Computed values

We ran RPBE on Pb<sub>2</sub>MnO<sub>4</sub> (P-42<sub>1</sub>c, #114) and found that its volume is 16.7 Å³ per atom. When Pb2MnO4 (P-421c) is measured, the volume is 14.98 Å³/atom (diffraction). We ran r2SCAN with spin-orbit coupling on wurtzite ZnS (P6<sub>3</sub>mc, #186) (r2SCAN-optimized structure) and found that its theoretical band gap is 2.76 eV. In experiments on it, the band gap is 3.91 eV (2H, 2 K, gap at Gamma). When alamosite (PbSiO<sub>3</sub>) is calculated with revPBE+D3, the lattice constant a is 11.222 Å, the lattice constant b is 7.060 Å, the lattice constant c is 13.014 Å and the cell angle β is 119.37 degrees. Experiment gives it a = 11.195, b = 7.037 Å (single crystal, single-crystal X-ray diffraction, on the paper's own axes). We ran optB88-vdW on Zn2MoO4(TeO3) (P21) and found that its lattice constant a is 5.193 Å, its lattice constant b is 8.471 Å, its lattice constant c is 7.294 Å and its cell angle β is 99.51 degrees. When RbSc(SeO<sub>3</sub>)<sub>2</sub> (P6<sub>3</sub>mc, #186) is calculated with AM05, the lattice constant a is 5.629 Å and the lattice constant c is 12.669 Å. In experiments on it, a = 5.593, c = 12.233 Å (298 K, diffraction). When pyrochlore La<sub>2</sub>Hf<sub>2</sub>O<sub>7</sub> (Fd-3m, #227) is calculated with r2SCANh, the highest phonon at Γ with LO-TO splitting is 765 cm⁻¹. We ran vdW-DF2 on RbCoF3 (Pm-3m) (remark: in its own antiferromagnetic order) and found that its net magnetic moment is 0.00 μB per atom. We ran r²SCAN on pyrite-type MnS<sub>2</sub> and found that its theoretical band gap is 1.08 eV. Measurements on MnS2 (Pa-3) find a band gap of 2.0 eV (approximate value quoted from Zhou et al.).